Simulation summary

| compound | space group | functional | result | observed |
|---|---|---|---|---|
| θ-Fe4Al13 | C2/m, no. 12 | r2SCAN+D4 | cell parameter a 15.290 angstrom; lattice parameter b 7.987 angstrom; lattice constant c 12.311 angstrom; lattice parameter β 107.75 degrees | a = 15.495, b = 8.084, c = 12.491 Å (monoclinic, powder XRD, on the paper's own axes) |
| wolframite-type manganese tungsten oxide | - | DFT-HSE06 | calculated energy gap 3.53 eV | - |
| L21 Co2FeGe | - | vdW-DF3-opt2 | net spin moment 1.37 μ_B/atom | saturation moment per atom = 1.48 μB (Heusler) |
| Ag2MoI4O14 | C2/c, no. 15 | PBE0 | E_f -0.50 eV per atom | - |